DFT results

## In1 Mg3 [P6_3/mmc], pH: 7.4
a Pourbaix diagram (LDA, with tabulated energies of ions and oxides) results
aqueous decomposition free energy ΔG_pbx at 0 V and pH 7.4: 3.21 eV/atom
fraction of non-O, non-H atoms dissolved or released as gas at pH 7.4 and 0 V: 75 %
V(O-containing solid products)/V(parent) at pH 7.4, E = 0 V: 0.7